DFT results

According to HSE06, the (110) surface of Mn4Co3Ni (P4/mmm) (4.0 Å film) has a work function of 3.69 eV.

According to r2SCAN+D3(BJ), AlGaSe$_3$ (No. 36) has a bulk modulus of 38 GPa.

At the vdW-DF-cx level, a (101)-oriented film of Mo$_4$VSi$_3$ (about 11 Å thick (on the ordered crystal's own axes)) shows a calculated band gap of 0.00 eV.

According to r2SCAN+SOC, a Mo-on-Al substitution in MAX-phase AlTi$_2$N (1 in 8) has a density of states within about 0.4 eV of the Fermi level of 0.450 states/eV per atom.

At the PBEsol+DMFT level, Cu$_2$LuLaO$_6$ (No. 155) shows a largest lasting moment of a d shell in the paramagnet of 0.105 μB, a largest instantaneous moment of a d shell of 0.943 μB and a mass enhancement of the quasiparticles of 1.318.

According to LDA, PtRh$_2$Mg$_6$ (No. 164) has a density of states within about 0.4 eV of the Fermi level of 0.338 states/eV per atom.

According to PBEsol, an Au-on-Pt substitution (next to 8 Al, 1 Cu, 1 Ni and 4 Pt) in Al$_6$CuNi$_3$Pt$_2$ (No. 38) (1 in 4) has a density of states within about 0.4 eV of the Fermi level of 0.308 states/eV per atom.

According to r2SCAN0, a Cr-on-vanadium substitution (site 1 of 3) in V$_3$TiO$_8$ (No. 6) (1 in 6) has a calculated gap between filled and empty levels of 3.786 eV, a net spin moment of the cell of 7 μB and a largest spin moment on one atom of 2.489 μB.

According to PBEsol, Sn$_2$Co$_4$ScGe$_4$ (No. 121) has a bulk modulus of 139 GPa.

At the LDA level, Zr substituting for Bi in Cs2LiBiCl6 (Fm-3m) (1 in 4) shows a net spin moment of the cell of 0.913 μB and a largest spin moment on one atom of 0.697 μB.

At the PET-OMAD-S (machine-learned potential) level, a Hg-on-Al substitution in fluorite-type Al$_2$Pt (1 in 16) shows a substitution energy of 1.56 eV.

At the HSE06 level, IrMo$_2$ReTa$_4$ (No. 47) shows a density of states within about 0.4 eV of the Fermi level of 0.318 states/eV per atom, a shear modulus (Hill average) of 134.9 GPa, a Young's modulus (Hill average) of 348.2 GPa, a highest zone-centre vibration of the computed cell of 251.9 cm⁻¹, a Poisson's ratio (Hill average) of 0.291 and a longitudinal speed of sound in a polycrystal of 5.260 km/s.

At the LDA level, a CrCa$_3$N$_3$(001) slab (No. 63) (10.0 Å film) (remark: doubtful: it includes the strain energy of another functional's geometry) shows a surface energy of 1.12 J/m2.

According to PET-MAD-S 1.6 (machine-learned potential), In$_5$P$_2$As$_3$ (No. 5) has a bulk modulus of 59 GPa.

According to PBEsol, a (101) film of Pd2AgCu3 (about 8 Å thick ({310} on the underlying cubic axes)) has a density of states within about 0.2 eV of the Fermi level of 0.374 states/eV per atom.

According to HISS, a MoWGe$_2$Si$_2$(010) slab (No. 38) (4.6 Å film) has a calculated band gap of 0.00 eV.

According to vdW-DF-C09, a Sn-on-Hf substitution in Hf$_2$ScBa$_3$O$_9$ (No. 164) (1 in 4) (remark: doubtful: it includes the strain energy of another functional's geometry) has a substitution energy of 6.10 eV.

According to r2SCAN+D3(BJ)-ATM, an Ag-on-Bi substitution in TaBiBa$_2$O$_6$ (No. 148) (1 in 4) (remark: doubtful: the moment doesn't fit the electron count, so bands are partly filled on this k-mesh) has a net spin moment of the cell of 1.407 μB and a largest spin moment on one atom of 0.474 μB.

According to r2SCAN, Ba3Sr2Ca (Cmmm) has a formation energy of 0.03 eV/atom.

At the PBEsol level, a Ru$_2$Ag$_3$LiO$_6$(010) slab (No. 12) (13.3 Å film) (remark: doubtful: the cell isn't fully relaxed) shows a surface energy of 1.36 J/m2.

According to TASK, Re substituting for Zn in InGaZnO4 (R3m) (1 in 4) has a calculated widest gap near the Fermi level of 2.812 eV and a calculated gap between filled and empty levels of 0.000 eV. In experiments on undoped InGaZnO4 (R-3m), the band gap is 3.27 eV (powder, optical gap).

According to r2SCAN+rVV10, a Se-on-N substitution (2-fold site) in CaN$_6$ (No. 70) (1 in 36) has a calculated gap between filled and empty levels of 1.169 eV.

According to PBEsol, a Zn$_4$CdTe$_5$(100) slab (No. 82) (9.7 Å film) has an ionization potential of 5.25 eV.

At the rev-vdW-DF2 level, PtAs (P-3m1) shows a density of states within about 0.4 eV of the Fermi level of 0.407 states/eV per atom.